Simulation summary

ordered Hf0.75Ti0.25N (space group Pm-3m, no. 221), (111) biaxial strain, ε = +2% by r2SCAN meta-GGA => density of states N(E) averaged over approximately EF ± 0.2 eV 0.371 states/eV per atom, strain-induced change in total energy 12.90 meV per atom, ⟨σ∥⟩ (tension positive) 9.702 GPa
AgCu2Bi (space group F-43m, no. 216), constrained to the AgCu2Sn lattice by RPBE => density of states N(E) averaged over approximately EF ± 0.2 eV 0.329 states/eV per atom, average Fermi velocity 7.444 10⁵ m/s
Sn2Ge2Se3Te (space group Pm), +0.75% biaxial strain in the (001) plane by rev-vdW-DF2 => volume 27.3 Å³ per atom
BiScS3, free-standing 2D crystal by HSEsol => computed minimum direct energy gap 3.002 eV
YScInN3 (space group P3m1, no. 156) by vdW-DF2 (remark: without LO-TO splitting) => highest Γ-point phonon frequency 547 1/cm
Gd2Co2AlAs (space group P4mm) by GGA-PBE => volume 18.9 Å³ per atom
Ga3Al2As4Sb (space group R3m) by r2SCAN+D4 => ΔHf -0.43 eV atom⁻¹
antifluorite Li2O, (111) biaxial strain, ε = +1.6% by GGA-PBE => volume 8.5 Å³ per atom; vs experimental value: unstrained Li2O (Fm-3m): volume 8.26 Å³/atom (diffraction)
NaCrSe2 (space group R-3m, no. 166) by GGA-PBE => ΔHf -0.82 eV atom⁻¹
ordered Ga0.5Al0.5As (space group Cm, no. 8) by DFT-LDA => volume 22.1 Å³ per atom
ZnB4Sn (space group Pmmm, no. 47), 4 GPa by r2SCAN meta-GGA => density of states N(E) averaged over approximately EF ± 0.2 eV 0.183 states/eV per atom
ordered Sc0.75Ga0.25N (space group P4/mmm, no. 123) by PBE+D3(BJ)-ATM => stiffness matrix element C33 376.3 GPa, stiffness matrix element C44 157.4 GPa, Hill-averaged Poisson ratio 0.208, longitudinal wave speed cL in a polycrystal 9.029 km s⁻¹, shear sound speed (polycrystalline) 5.481 km s⁻¹, Debye temperature derived from elastic moduli 813.4 K
TiPdNi2Si4 (space group Pm, no. 6), (001) biaxial strain, ε = -2% by DFT-LDA => volume 12.9 Å³ per atom
SnPbCd2Zn4Te8 (space group Pm, no. 6), (010) biaxial strain, ε = +1.2% by GGA-PBE => strain-induced change in total energy 1.253 meV per atom, ⟨σ∥⟩ (tension positive) 0.534 GPa
CuCo3 (space group P-6m2, no. 187), [1-100]–[0001] shear strain: +2.25% by GGA-PBEsol => computed Eg 0.00 eV
CrPS4, free-standing 2D crystal by GGA-PBE => conduction band minimum below the vacuum level 5.02 eV